Calculated properties

Calculations on BaSrZr2O6 in Pmm2, orthorhombic with HSE03 yield a calculated lowest direct band-gap energy E_dir of 4.819 eV.
Calculations on titania in P3221, trigonal (+1.5% equibiaxial strain in (0001)) with GFN1-xTB (tight binding) yield an atomic volume of 17.2 Å³ per atom. As measured, unstrained TiO2 (P42/mnm) has a volume of 10.41 Å³/atom (diffraction).
With PBE, we obtain for nickel monotelluride in R-3m, rhombohedral (remark: doubtful: it includes the strain energy of another functional's geometry) a ΔHf of -0.13 eV/atom. Measurements on NiTe (NiAs type, P63/mmc) find a formation enthalpy of -8.52 kcal/mol (298 K).
With PBE, we obtain for MnZn4S5 in P3m1, trigonal (-2.4% equibiaxial strain in (11-20)) an a-axis length of 3.824 Å, a unit-cell edge length c of 31.01 Å, a crystallographic density Dx of 3.942 g/cm3, an average nearest-neighbour interatomic distance of 2.339 Å, a shortest Mn–neighbor distance in the first coordination shell of 2.376 Å and a first-shell Mn bond distance (max.) of 2.386 Å.
Calculations on alpha-quartz silicon dioxide with PBE yield a ΔHf of -2.62 eV/atom. When it is measured, the formation enthalpy is -910.94 kJ/mol (alpha, 298 K).
Calculations on InBiGaAlSb4 in Ama2, orthorhombic with r2SCAN yield an atomic volume of 34.2 Å³ per atom.
Calculations on W6AlSiC4 in P-6m2, hexagonal (uniaxially strained by +1% along [1-100]) with PBEsol yield an atomic volume of 12.2 Å³ per atom.
Calculations on rock salt vanadium(II) oxide (using the VN cell parameters) with PBE yield a DOS at the Fermi level of 1.044 states/eV per atom, a mean magnitude of the group velocity on the Fermi surface of 4.849 10⁵ m/s and a maximum site-projected spin moment of 0.000 Bohr magnetons.